compound, space group, system, functional, remark, result, experiment
monoclinic ordered W0.5Mo0.5Si2, C2/m, "(100) face, 7.9-Å-thick slab", DFT (PBEsol), -, work function 4.53 eV, -
Ga, Cmce, "(010) surface, 15.5 Å film", DFT (PBE), doubtful, density of states within about 0.2 eV of the Fermi level 0.502 states/eV per atom, -
orthorhombic ordered TaW1.5Mo0.5, Cmm2, "substitutional Bi impurity at the W site (next to 2 Ta and 6 W), doped with 16.7% bismuth", RPBE, -, density of states within about 0.4 eV of the Fermi level 0.649 states/eV per atom, -
w-InN, -, -, DFT (LDA), -, volume 15.0 Å³/atom, volume = 15.39 Å³/atom (diffraction)
orthorhombic Ti2N2ClBr, Pmm2, "freestanding sheet, thickness of 2 layers", DFT (LDA), doubtful, electron affinity 5.88 eV, -
Zr2MoWTe16, I422, -, SevenNet-l3i5 (machine-learned potential), -, energy of formation -0.30 eV/atom, -
trigonal Cu2GaAlO4, P-3m1, "(11-20) face, 7.4-Å-thick slab", revPBE+D3(BJ), -, calculated smallest direct gap 0.913 eV, -
trigonal ZrV2CN2, P3m1, "(11-20) face, 6.1-Å-thick slab", PET-OMat-S (machine-learned potential), -, surface energy 2.03 J/m2, -
rhombohedral Sb2S3, R-3m, -, SCAN, -, mean electron mass 0.19 m_e, -
Pt, Fm-3m, "(110) surface, 9.7 Å film", DFT (PBEsol), -, mean distance to the nearest neighbour 2.671 Å; distance between the film's outermost nuclei 8.018 Å; shortest distance between two atoms 2.656 Å, -
Ba2OS, R-3m, "(11-20) surface, 8.3 Å film", PBE+D3(BJ), -, electron affinity 0.52 eV, -
cubic Li3PO4, P-43n, "substitutional Hg impurity at the Li site, 1 out of 12", DFT (r2SCAN), -, calculated widest gap near the Fermi level 3.359 eV; calculated gap between filled and empty levels 0.340 eV, "undoped Li3PO4 (Pnma): optical gap = 8.16 eV (single crystal, 293 K, optical absorption edge at K = 100 cm-1)"
PbSnSSe, P3m1, "P substituting for Se, 1 in 9", rev-vdW-DF2, -, lattice constant a 4.088 Å; lattice constant c 7.573 Å; mean distance from the doped site to its 3 nearest neighbours 2.729 Å; change in volume per atom -2.063 %, -
trigonal MgZn5O6, P31m, "(10-10) face, 4.9-Å-thick slab", PBEsol+D3, doubtful: it includes the strain energy of another functional's geometry, surface energy 1.60 J/m2, -
orthorhombic Al2Ga2PSb3, Amm2, -, DFT (LDA), -, energy of formation -0.18 eV/atom, -
orthorhombic NiSi, Pmmn, "(010) face, 8.2-Å-thick slab", DFT (PBEsol), -, mean distance to the nearest neighbour 2.305 Å; distance between the film's outermost nuclei 6.527 Å; shortest distance between two atoms 2.264 Å, -
orthorhombic RuSbAs, Pmn2_1, "substitutional Mn impurity at the Ru site, with 12.5% manganese and -1% equibiaxial strain parallel to (010) in the ordered crystal's frame", mBJ, -, net spin moment of the cell 3 μB; largest spin moment on one atom 2.806 μB, -
r-BN, R3m, "freestanding sheet, thickness of 4 layers", rev-vdW-DF2, doubtful, electron affinity 1.58 eV, "BN (cubic, F-43m): electron affinity = -0.3 eV"
β-Co, -, "(001) face, 3.5-Å-thick slab", revPBE, -, net moment 1.80 μB/atom, -
Ga2AlP3, P3m1, -, HSE06+D3(BJ), -, calculated widest gap near the Fermi level 2.336 eV; calculated gap between filled and empty levels 2.336 eV, -
ε-Au3In, -, "(100) face, 4.7-Å-thick slab", DFT (PBEsol), -, density of states within about 0.2 eV of the Fermi level 0.296 states/eV per atom, -
CuPt-ordered GaAs0.5Sb0.5, -, "(11-20) face, 4.2-Å-thick slab", DFT (PBE), -, calculated band gap 1.27 eV, "bulk GaAs0.5Sb0.5 (alloy, F-43m): band gap = 0.81 eV"
tetragonal Cd2ZnSSe2, I-4m2, -, DFT (r2SCAN), -, volume 25.6 Å³/atom, -
orthorhombic Ag2CuSn, Pmn2_1, "(100) face, 4.6-Å-thick slab", PET-OMat-S (machine-learned potential), -, surface energy 0.61 J/m2, -
tetragonal CeRh2P2, P4/nmm, "(100) face, 6.2-Å-thick slab", WC, doubtful: it includes the strain energy of another functional's geometry, surface energy 1.45 J/m2, -
orthorhombic Ti4N4Cl3Br, Fmm2, -, DFT (LDA), doubtful, mean electron mass 0.28 m_e, -
monoclinic Cu2InAlO4, C2/m, "(010) face, 4.5-Å-thick slab", DFT (LDA), -, ionization energy 4.95 eV, -
trigonal Sc2AlN3, P-3m1, "(10-10) face, 10.8-Å-thick slab", DFT (PBE), -, surface energy 2.87 J/m2, -
AlB2-type MnB2, P6/mmm, "neutral B interstitial, 24-atom cell", DFT (LDA), -, density of states within about 0.4 eV of the Fermi level 0.415 states/eV per atom; spin polarisation near the Fermi level 1.32 %; net spin moment of the cell 0.942 μB; largest spin moment on one atom 2.045 μB, -
rhombohedral ZrSiC2, R3m, "(11-20) face, 6.6-Å-thick slab", hybrid DFT (HSE06), -, calculated band gap 1.43 eV, -
tetragonal TiNiCuZn, P4mm, -, DFT (PBE), -, density of states within about 0.4 eV of the Fermi level 0.750 states/eV per atom, -
ZnAlInSe4, I-4, "N substituting for Se, 1 in 20", DFT (r2SCAN), -, lattice constant a 5.543 Å; lattice constant c 11.44 Å; mean distance from the doped site to its 3 nearest neighbours 2.018 Å; change in volume per atom -2.282 %, -